Compound; Symmetry; System; Theory; Atomic volume [Å^3/atom]; expt.
RbPCl6; C2/m, No. 12; -; DFT-LDA; 25; -
ZnGa2Ni3; P-3m1, No. 164; -; DFT-LDA; 11; -
V2AlC MAX phase; P63/mmc; -; optB88-vdW; 12; -
Ti2ScB6; P6/mmm, No. 191; -; PET-OMat-S (machine-learned potential); 9; -
V4WAl; P4/mmm; -; r²SCAN; 14; -
PdBi2; Pa-3; -; r²SCAN; 26; PdBi2 (I4/mmm): volume = 24.46 Å³/atom (diffraction)
Al2Li; Fm-3m, No. 225; -; DFT-LDA; 17; -
MgLiSc4; P-1, No. 2; -; HSE; 23; -
PbSb2O6-type CaSb2O6; -; -1.5% biaxial strain parallel to (0001); GGA-PBEsol; 13; unstrained CaSb2O6 (P-31m): volume = 13.27 Å³/atom (294 K, diffraction)
Ni2AlCo3; P3m1, No. 156; -; GGA-PBEsol; 11; -
Zn4MgSe3Te2; Cm, No. 8; -2% biaxial strain parallel to (001); PET-MAD-S 1.6 (machine-learned potential); 25; -
Pt2Rb3KH4; P-4m2, No. 115; uniaxial [100] strain of -0.8%; GGA-PBEsol; 25; -
Zr3Au2Ga; P4/mmm; -; HSE; 19; -
γ'-MoC; P63/mmc; -; DFT-LDA; 10; -
SiGe; P-6m2, No. 187; -; GGA-PBEsol; 21; -
BiLiCl6; P312, No. 149; -; r²SCAN; 25; -